Computed values

compound, symmetry, case, theory, remark, result, measured
Heusler Pd₂SnTi, -, -, rev-vdW-DF2, -, lattice parameter a 6.425 Å, "a = 6.335 Å (cubic MnCu2Al-type full Heusler, 300 K, powder XRD)"
Cl₅Pb₂Rb, "P2₁/c, monoclinic", on the r2SCAN+rVV10 structure, LC-ωPBE, -, calculated E_gap 9.44 eV, band gap = 4.83 eV (monoclinic)
chalcopyrite CuInS2, I-42d, -, SCAN, -, lattice parameter a 5.511 Å; lattice parameter c 11.095 Å, "a = 5.517, c = 11.05 Å (tetragonal)"
cubic trivanadium silicide, -, -, revPBE+D3, -, volume 12.2 Å3/atom, volume = 13.24 Å³/atom (diffraction)
BiO₉SmW₂, "Pnma, orthorhombic", -, rev-vdW-DF2, 4f levels left out, calculated E_gap 2.88 eV, -
RbOs2O6, Fd-3m, -, revPBE+D3, -, volume 14.7 Å3/atom, "volume = 14.34 Å³/atom (2 K, diffraction)"
cohenite (iron carbide), -, -, PBE0, -, magnetization M 2.05 μB/atom, "saturation moment per atom = 1.2 μB (cementite, 291 K, average per Fe atom at 18 C)"
θ-Fe4Al13, C2/m, -, r2SCAN+rVV10, -, lattice parameter a 15.317 Å; b 7.976 Å; lattice parameter c 12.301 Å; interaxial angle β 107.77 degrees, "a = 15.495, b = 8.084, c = 12.491 Å (monoclinic, powder XRD, on the paper's own axes)"
Mn3O4, I41/amd, -, DFT-PBEsol, -, Mn spin magnetic moment ms 3.63 μB, "ordered moment = 3.64 μB (hausmannite, for Mn, 4.7 K, octahedral B site)"
lanthanum(III) sulfide, "Pnma, orthorhombic", -, B3LYP, -, volume 26.2 Å3/atom, volume = 25.78 Å³/atom (diffraction)
orthorhombic silicon diselenide, -, on the r2SCAN+rVV10 structure, r2SCAN with spin-orbit coupling, -, calculated E_gap 2.05 eV, SiSe2 (phase not stated): band gap = 2.4 eV
cobalt phosphorus trisulfide, "C2/m, monoclinic", -, r2SCAN+rVV10, -, lattice parameter a 5.870 Å; b 10.209 Å; lattice parameter c 6.615 Å; interaxial angle β 107.44 degrees, a = 5.901 Å (on the paper's own axes)
EuGeS₄Zn, "Fddd, orthorhombic", -, DFT-PBEsol, -, volume 21.6 Å3/atom, "volume = 23.04 Å³/atom (296 K, diffraction)"
bismuthinite (Bi2S3), Pnma, -, r2SCAN0, -, calculated lowest direct bandgap 2.98 eV, Bi2S3 (Pnma): smallest direct gap = 1.7 eV (electrodeposited film)
C₆Cr₂₃, "Fm-3m, cubic", -, B3LYP, -, Cr spin magnetic moment ms 3.49 μB, -
CsCl-type AlSc, -, -, vdW-DF2, -, lattice parameter a 3.406 Å, "a = 3.45 Å (CsCl type, 298 K)"
defect chalcopyrite HgGa2S4, I-4, -, LAK, -, formation enthalpy -0.68 eV per atom, -
BaTiSi3O9, P-6c2, -, DFT-HSE06, -, lattice parameter a 6.651 Å; lattice parameter c 9.786 Å, "a = 6.6, c = 9.71 Å (benitoite)"
rock-salt rubidium bromide, -, -, optB86b-vdW, -, formation enthalpy -1.82 eV per atom, formation enthalpy = -2.0448 eV/atom (298 K)
Ag2In2GeSe6, Cc, -, rev-vdW-DF2, -, formation enthalpy -0.32 eV per atom, -
hexagonal holmium manganite, "P6₃cm, hexagonal", -, DFT-HSE06, -, lattice parameter a 6.098 Å; lattice parameter c 11.364 Å, "a = 6.134, c = 11.406 Å (hexagonal, polycrystal, 298 K, X-ray diffraction)"
rock-salt YS, Fm-3m, -, DFT-HSE06, -, θD 379 K, "Debye temperature = 370 K (from elastic constants, calculated from measured sound velocities, sound velocity)"
LuNiSi₃, "Cmmm, orthorhombic", -, revPBE, -, volume 16.1 Å3/atom, -
BiErPd, "F-43m, cubic", -, revTPSS, -, B0 91 GPa, -